Computed values

We ran PBEsol on NiTe in R3m (using the PdTe cell parameters) (remark: without LO-TO splitting) and found that its top zone-centre optical mode is 176 cm^-1.

When Ge4S7Te in Pm is calculated with rVV10 (remark: without LO-TO splitting), the top zone-centre optical mode is 361 cm^-1.

We ran PET-MAD-S 1.6 (machine-learned potential) on MoNi in Pmma (applied [001]–[100] shear of +6.75%) (remark: without LO-TO splitting) and found that its top zone-centre optical mode is 278 cm^-1.

When hexagonal ZrO is calculated with HSE12 (remark: without LO-TO splitting), the top zone-centre optical mode is 541 cm^-1.

When MoN in P6$_{3}$/mmc (+0.5% axial strain in the [0001] direction) is calculated with MACE-MPA-0 (machine-learned potential) (remark: without LO-TO splitting), the top zone-centre optical mode is 616 cm^-1.

We ran PBEsol on TaW$_{2}$MoCo$_{2}$ in Fmm2 (remark: without LO-TO splitting) and found that its top zone-centre optical mode is 355 cm^-1.

When BaAg$_{2}$SiSe$_{2}$Te$_{2}$ in C2 is calculated with HSE06 (remark: without LO-TO splitting), the top zone-centre optical mode is 422 cm^-1.

We ran rigid-ion Morse (force field) on pyrite-type SnO$_{2}$ in Pa-3 (remark: without LO-TO splitting) and found that its top zone-centre optical mode is 774 cm^-1. When SnO2 (rutile, P42/mnm) is measured, the highest zone-centre phonon is 782 cm⁻¹ (single crystal, B2g, Raman active).

When NaCdP in F-43m is calculated with PBEsol (remark: without LO-TO splitting), the top zone-centre optical mode is 256 cm^-1.

We ran r2SCAN on Ca$_{2}$YS$_{3}$ in P-3m1 (remark: without LO-TO splitting) and found that its top zone-centre optical mode is 308 cm^-1.

We ran PBEsol on PtRh$_{5}$ in P-62m (remark: without LO-TO splitting) and found that its top zone-centre optical mode is 242 cm^-1.

When Al4NPSbAs in I-4 is calculated with PBEsol (remark: without LO-TO splitting), the top zone-centre optical mode is 592 cm^-1.

We ran r2SCAN on ZnTa$_{2}$O$_{6}$ in C2/m (using the CdTa$_{2}$O$_{6}$ cell parameters) (remark: without LO-TO splitting) and found that its top zone-centre optical mode is 845 cm^-1.

When BaSrCu$_{2}$P$_{2}$ in P-3m1 is calculated with r2SCAN (remark: without LO-TO splitting), the top zone-centre optical mode is 244 cm^-1.

We ran r²SCAN+D3(BJ) on Hf2ZrS2Se4 in C2/m (-2% biaxial strain in the (001) plane) (remark: without LO-TO splitting) and found that its top zone-centre optical mode is 316 cm^-1.

When Ag$_{2}$HgGeS$_{3}$Se in Cm is calculated with HSE12s (remark: without LO-TO splitting), the top zone-centre optical mode is 383 cm^-1.

When antiperovskite Sc3InN in Pm-3m (-3.6% uniaxial strain along [110]) is calculated with HISS (remark: without LO-TO splitting), the top zone-centre optical mode is 529 cm^-1.

When Ca4O3 in P-43m is calculated with r2SCAN (remark: without LO-TO splitting), the top zone-centre optical mode is 398 cm^-1.

When Cd$_{2}$BiSbO$_{6}$ in R-3 is calculated with PBEsol (remark: without LO-TO splitting), the top zone-centre optical mode is 655 cm^-1.

We ran r²SCAN+D3(BJ) on Al$_{2}$Se$_{2}$ClBr in Cm (remark: without LO-TO splitting) and found that its top zone-centre optical mode is 550 cm^-1.

We ran rVV10 on LaHBrI in R3m (remark: without LO-TO splitting) and found that its top zone-centre optical mode is 931 cm^-1.

When As$_{2}$O$_{3}$ in P31c (under 10 GPa) is calculated with r2SCAN (remark: without LO-TO splitting), the top zone-centre optical mode is 763 cm^-1. Measurements on As2O3 (P21/c) at ambient pressure find a highest zone-centre phonon of 814 cm⁻¹ (Raman).

When K2GeSnBi2 in P3m1 is calculated with PET-MAD-S 1.6 (machine-learned potential) (remark: without LO-TO splitting), the top zone-centre optical mode is 171 cm^-1.

When chalcopyrite CdSiAs$_{2}$ is calculated with HSE06 (remark: without LO-TO splitting), the top zone-centre optical mode is 395 cm^-1.